1. Ta2WS6 (P63/mcm), (0001) surface: GGA-PBEsol work function 5.96 eV
2. palladseite (Pd17Se15), neutral Se vacancy (V_Se), Se-rich: r²SCAN defect formation energy 2.10 eV
3. ordered Ba0.2Sr0.8Sc2Zr2Sb2S (I4/m): r²SCAN shear modulus 37 GPa, Young's modulus 95 GPa
4. indium rhodium sulfide (InRhS3) (R3m): optB88-vdW energy of formation -0.50 eV per atom
5. B33 ZrAl, (0 2 1) slab: r²SCAN surface energy 1.94 J/m²
6. europium tantalum oxide (EuTa7O19) (P321): r²SCAN (remark: the magnetic order is undecided) net moment 0.22 μB per atom
7. barium gallium oxide (BaGa4O7) (P63/m), start: r²SCAN: G0W0@r2SCAN least direct gap by G0W0 from r2SCAN 5.68 eV, excess of the least direct gap over the band gap by G0W0 from r2SCAN 0.06 eV
8. Mn11GaGe11O33(BO3) (P1): r2SCANh volume 11.5 Å³ per atom
9. cadmium orthoborate (R-3c): r²SCAN energy of formation -1.87 eV per atom
10. tantalum nitride (R-3m): r²SCAN volume 10.7 Å³ per atom [expt.: TaN (P6/mmm): volume 11.31 Å³/atom (diffraction)]
11. intermetallic TiNbReHg (P4/nmm): r²SCAN density 12.48 g/cm³, energy above competing phases 55 meV/atom, cohesive energy 5.00 eV/atom, states at Fermi level 0.62 per eV per atom
12. intermetallic Ca6Cu23 (Fm-3m): r²SCAN net moment 0.00 μB per atom
13. NbRuB (Pmma), neutral Nb vacancy: r²SCAN change of the net moment by a vacancy 0.00 μB
14. magnesium titanium carbide (Mg2Ti2C) (P-3m1): r²SCAN energy of formation -0.46 eV per atom
15. Ge2Ta2O9 (C2/c), (1 1 0) slab: r²SCAN surface energy 1.10 J/m²
16. tantalum niobium oxide (TaNbO5) (I41md): r²SCAN net moment 0.00 μB per atom